Computed values

Crystal	Space group	System	Functional	Calculated band gap [eV]	lab value
Ba2SnTiO6	Amm2	-	B3LYP	3.69	-
In2Ga2P3As	Pmm2	+2% uniaxial strain along [100], other dimensions held	HSE06@PBE	1.27	-
Ni4MgSn	P-6m2, hexagonal	P = 10 GPa	DFT-PBE	0.00	-
defect chalcopyrite HgAl2Te4	-	P = 2 GPa	PBE0	2.45	-
NbVO5	Cm, monoclinic	-	DFT-PBE	1.75	-
NbSe2	-	freestanding sheet	r2SCAN+rVV10	0.00	-
Li5Cl4Br	I4/mmm, tetragonal	-	HSE03	6.92	-
NaPF6	Fm-3m, cubic	-	r2SCANh	9.26	-
Ta3MoSe8	Immm, orthorhombic	P = 20 GPa	DFT (r2SCAN)	0.00	-
HfSSe	-	freestanding sheet, +1.6% in-plane biaxial strain	HSE06@PBE	1.78	-
Bi2Te2S	R-3m, rhombohedral	(0001) in-plane biaxial strain of +1.2%	hybrid DFT (HSE06)	0.35	unstrained Bi2Te2S (R-3m): band gap = 0.22 eV (polycrystal, from the Seebeck coefficient against temperature)
GeTi2O6	C2, monoclinic	in the unit cell of HfTi2O6	hybrid DFT (HSE06)	4.81	-